Calculations on orthorhombic ordered Si0.5Ge0.5 (space group Fmmm, No. 69) (-1.5% biaxial strain in the (001) plane, other dimensions held) with r2SCAN yield an average nearest-neighbor distance of 2.362 Å, a shortest Si–neighbor distance in the first coordination shell of 2.324 Å and a maximum distance from Si to its first-shell neighbors of 2.406 Å. With SOGGA, we obtain for trigonal SrZnCdF6 (space group P312, No. 149) a theoretical band gap Eg of 4.0 eV. Calculations on cubic MoGe (space group P2_13, No. 198) with LDA yield an atomic volume of 15 Å3/atom. Calculations on Ca3PF3 (space group P21/m) with r2SCAN (remark: doubtful) yield a hole effective mass (harmonic mean over directions) of 1.011 m_e. Calculations on Sc2AuAg (space group P4/mmm) with r2SCAN yield an in-plane ρ0 × λ (⊥ c) of 10.13 10⁻¹⁶ Ω m² and a ρλ along the c-axis of 10.05 10⁻¹⁶ Ω m². Experimentally, CoSi2 (Fm-3m) at ambient pressure has a volume of 12.87 Å³/atom (diffraction). With optB88-vdW, we obtain for tetragonal CoSi2 (space group I4/mcm, No. 140) (at 6 GPa) an atomic volume of 12 Å3/atom. With MACE-MPA-0 (machine-learned potential), we obtain for tetragonal Zr3AgZn2 (space group P4mm, No. 99) a C44 of 57.19 GPa, a ν_VRH of 0.333, an aggregate compressional wave velocity VP of 4.287 km s⁻¹, a transverse wave speed cT in a polycrystalline solid of 2.145 km s⁻¹ and a Debye temperature (elastic) of 267.1 K. Calculations on BaTiNb2O8 (space group P-3m1) with HSE06 yield a heat of formation of -2.9 eV/atom. Calculations on orthorhombic VPt5 (space group Cmmm, No. 65) (on the lattice of TiPt5) with PBEsol+DMFT yield a long-time d-shell moment in the paramagnet (maximum over sites) of 0.816 Bohr magnetons, a largest instantaneous d-shell moment m_inst of 2.019 Bohr magnetons and a quasiparticle mass enhancement of 1.326. With r2SCAN, we obtain for rhombohedral Na3TeO3F3 (space group R3, No. 146) (at 6 GPa) an atomic volume of 12 Å3/atom. Calculations on triclinic Ba2LaRuO6 (space group P-1, No. 2) (+1% biaxial strain in the (100) plane) with TPSSh (remark: not the ground state) yield a net spin moment of 0.3 Bohr magnetons per atom. With HSE06, we obtain for Cs2SrF4 (space group I4/mmm) (at 2 GPa) an atomic volume of 23 Å3/atom. With PBEsol, we obtain for monoclinic PbSnS3 (space group C2/m, No. 12) (remark: doubtful: the gap is so narrow that the bands may be inverted) a hole effective mass (harmonic mean over directions) of 0.569 m_e. Calculations on rhombohedral Li2CaPbBr6 (space group R3, No. 146) with r2SCAN (remark: without LO-TO splitting) yield a top zone-centre optical mode of 236 cm⁻¹. With r2SCAN, we obtain for tetragonal SrHfPd2 (space group P4/mmm, No. 123) a near-Fermi-level density of states (DOS, window half-width ≈ 0.2 eV) of 0.568 states/eV per atom, a mean Fermi velocity ⟨vF⟩ of 4.857 10⁵ m/s, an intraband plasma frequency ωp (isotropic average) of 4.456 eV, an ab-plane unscreened plasma frequency of 4.770 eV, a Drude ħω_p (c-axis component) of 3.750 eV and a direction-averaged resistivity scaling figure of merit (ρ0λ) of 14.53 10⁻¹⁶ Ω m². Calculations on trigonal RbNiBiF6 (space group P3, No. 143) with r2SCAN yield a lowest zone-center optical phonon frequency (negative if imaginary) of 80.85 cm⁻¹. Calculations on InAl3P2Sb2 (space group R3m) (+1.5% biaxial strain in the (0001) plane) with r2SCAN yield a lowest zone-center optical phonon frequency (negative if imaginary) of 45.50 cm⁻¹. With PBEsol, we obtain for trigonal Mg6Pd2Zn (space group P-3m1, No. 164) (remark: without LO-TO splitting) a top zone-centre optical mode of 309 cm⁻¹. With PBEsol, we obtain for trigonal Mg2PbS3 (space group P-3m1, No. 164) (+2% biaxial strain in the (0001) plane) a lowest zone-center optical phonon frequency (negative if imaginary) of 70.21 cm⁻¹, a lattice thermal conductivity at 300 K, averaged over x, y and z of 2.003 W/mK, a lattice contribution to the thermal conductivity normal to the c axis at 300 K of 2.084 W/mK, a c-axis lattice thermal conductivity at 300 K of 1.840 W/mK and a directionally averaged lattice thermal conductivity at 300 K without isotope scattering of 2.014 W/mK. Calculations on rhombohedral Y2LuAlO6 (space group R-3, No. 148) (+2% biaxial strain in the (10-10) plane) with SevenNet-l3i5+D3(BJ) (machine-learned potential) yield an atomic volume of 12 Å3/atom. Calculations on tetragonal CuAgHgI4 (space group I-4, No. 82) with GFN1-xTB (tight binding) yield an atomic volume of 36 Å3/atom. With EAM (force field), we obtain for Ti4Fe (space group I4/m) (at 12 GPa) an atomic volume of 15 Å3/atom. With SCAN+rVV10, we obtain for CoIr3Sb4Te4 (space group R3) (+1.2% biaxial strain in the (0001) plane) an atomic volume of 21 Å3/atom. Calculations on rhombohedral CsLaSeTe (space group R3m, No. 160) with r2SCAN (remark: without LO-TO splitting) yield a top zone-centre optical mode of 152 cm⁻¹.